Computed values

Te1 Tl2 (P6_3/mmc) | r2SCAN+rVV10 | volume 36.3 Å³ per atom; vs measured: Te1 Tl2 (C2/c): volume 32.68 Å³/atom (293 K, diffraction)
Lu2 Te3 (Fddd) | r2SCAN+rVV10 | volume 32.5 Å³ per atom
Ba1 C2 Mg1 O6 (R-3m) | r2SCAN meta-GGA | volume 12.1 Å³ per atom; vs measured: volume 12.21 Å³/atom (diffraction)
Cu1 S3 Sc1 Sr1 (Cmcm) | r2SCAN meta-GGA | volume 20.1 Å³ per atom
C2 Hf1 U1 (I4_1/amd) | r2SCAN meta-GGA | volume 14.0 Å³ per atom
K1 Na2 O4 V1 (I-42m) | r2SCAN meta-GGA | volume 14.9 Å³ per atom
As2 Ga2 Sr1 (R-3m) | r2SCAN+rVV10 | volume 24.1 Å³ per atom
Cd3 Hg1 I2 P2 (P2_1) | r2SCAN meta-GGA | volume 33.0 Å³ per atom
rhombohedral Bi2Se3 (R-3m) | rev-vdW-DF2 | volume 29.1 Å³ per atom; vs measured: volume 28.38 Å³/atom (diffraction)
scheelite-type NaReO4 | r2SCAN meta-GGA | volume 13.8 Å³ per atom
Ga4 Ge2 Pt3 (I4/mmm) | r2SCAN meta-GGA | volume 17.7 Å³ per atom
KBaCo2O4 (I-4) | r2SCAN+U | volume 15.0 Å³ per atom